First-principles data

compound & space group & experimental value & theory & ΔE_f [eV atom⁻¹] \\
\hline
BaLaMgTaO₆ & #4 & - & DFT (r2SCAN) & -3.4 \\
Ca₄ZnAl₂Si₃Te₂ & #194 & - & hybrid DFT (HSE06) & -0.8 \\
GaTi₃Ge₃TaO₁₆ & #65 & - & DFT (r2SCAN) & -2.6 \\
ZrTeO₄ & #15 & - & DFT (r2SCAN) & -2.2 \\
TiTaC₂ & #131 & - & DFT (r2SCAN) & -0.9 \\
ZnSi₂C₂ & #160 & - & DFT (r2SCAN) & 0.0 \\
ZnCN₂ & #131 & - & r2SCAN+rVV10 & -0.1 \\
α-As₂Se₃ & - & formation enthalpy = -85.9 kJ/mol, or -0.178 eV per atom (at 298 K, by fluorine combustion calorimetry) & r2SCAN+rVV10 & -0.1 \\
Mg₂SeS & #123 & - & r2SCAN+rVV10 & -1.6 \\
CaCo₆O₁₂ & #12 & - & r2SCAN+U & -1.2 \\
GaAl₄Sb₅ & #82 & - & DFT (r2SCAN) & -0.3 \\
Ge3Si & P-4m2 & - & DFT (r2SCAN) & 0.0 \\